According to DFT (PBE), K2WCl6 (potassium hexachlorotungstate(IV)) [Fm-3m] has an average volume per atom of 28.3 Å^3/atom.
According to HSE06 hybrid DFT, RbCuO [Cmcm] has an average volume per atom of 24.3 Å^3/atom. Experimentally, RbCuO (I4/m) has a volume of 22.12 Å³/atom (diffraction).
According to r2SCAN meta-GGA, Ti2ZnB2 [Cmmm] has an average volume per atom of 11.1 Å^3/atom.
At the r2SCAN+rVV10 level, S3TeTl2 [Pnma] shows an average volume per atom of 27.2 Å^3/atom. When it is measured, the volume is 27.41 Å³/atom (293 K, diffraction).
According to r2SCAN meta-GGA, Al3FeO6 [Cm] has an average volume per atom of 9.9 Å^3/atom.
At the r2SCAN meta-GGA level, CoMnPtSi [F-43m] shows an average volume per atom of 13.0 Å^3/atom.
According to r2SCAN meta-GGA, Sc3Si5 [P-62m] has an average volume per atom of 16.7 Å^3/atom.
According to r2SCAN meta-GGA, LiMnCrO4 [Imma] has an average volume per atom of 9.7 Å^3/atom.
At the DFT (PBE) level, Sc2Ni2SnTe [R3m] shows an average volume per atom of 19.3 Å^3/atom.
At the r2SCAN meta-GGA level, B2MoSiZr4 [I4/mcm] shows an average volume per atom of 16.2 Å^3/atom.
According to r2SCAN+rVV10, Cl6HgRe [P312] has an average volume per atom of 26.4 Å^3/atom.
According to DFT (PBE), NiS4Ti2 [C2/m] has an average volume per atom of 16.1 Å^3/atom.
According to r2SCAN meta-GGA, BiLiS2 [R-3m] has an average volume per atom of 21.5 Å^3/atom.
According to r2SCAN+U, Cd2O7PV [P21] has an average volume per atom of 13.8 Å^3/atom.
At the r2SCAN meta-GGA level, BBeCo [Cmcm] shows an average volume per atom of 7.4 Å^3/atom.
According to r2SCAN+U, F6FeFr [R-3] has an average volume per atom of 17.4 Å^3/atom.
According to r2SCAN meta-GGA, Mn2NiSe3 [P63/mcm] has an average volume per atom of 18.8 Å^3/atom.
According to r2SCAN meta-GGA, F5NaTc [C2/c] has an average volume per atom of 15.1 Å^3/atom.
At the r2SCAN meta-GGA level, CaCdMn2O6 [Pmn21] shows an average volume per atom of 10.2 Å^3/atom.
At the r2SCAN meta-GGA level, Os6GaB3 [P-6m2] shows an average volume per atom of 11.9 Å^3/atom.
According to r2SCAN+rVV10, GaSe3Zr [P3m1] has an average volume per atom of 25.4 Å^3/atom.
According to r2SCAN+rVV10, Cs2PtH2 [I4/mmm] has an average volume per atom of 25.1 Å^3/atom.
At the r2SCAN meta-GGA level, HfIr2Ni [Cmcm] shows an average volume per atom of 14.6 Å^3/atom.
According to DFT (PBE), Mn5O8Zn3 [C2] has an average volume per atom of 12.7 Å^3/atom.
At the r2SCAN meta-GGA level, UNBr (uranium nitride bromide) [P4/nmm] shows an average volume per atom of 21.9 Å^3/atom. Experimentally, it has a volume of 20.61 Å³/atom (diffraction).
According to r2SCAN meta-GGA, BNi3W2 [P63/mmc] has an average volume per atom of 11.2 Å^3/atom.
At the r2SCAN meta-GGA level, HgLi5Tl [R3m] shows an average volume per atom of 17.9 Å^3/atom.
At the HSE06 hybrid DFT level, GaHfLiPd [F-43m] shows an average volume per atom of 15.4 Å^3/atom.
At the rev-vdW-DF2 level, montroydite (mercuric oxide) shows an average volume per atom of 17.0 Å^3/atom. In experiments on it, the volume is 16.07 Å³/atom (diffraction).
At the HSE06 hybrid DFT level, LuTaO4 (lutetium tantalate) [P21] shows an average volume per atom of 11.6 Å^3/atom. In the lab, LuTaO4 (P2/c) shows a volume of 11.92 Å³/atom (diffraction).
According to DFT (PBE), Rb2Te3Zr [Cmcm] has an average volume per atom of 43.6 Å^3/atom.
According to r2SCAN meta-GGA, Li2Na [P63/mmc] has an average volume per atom of 27.1 Å^3/atom.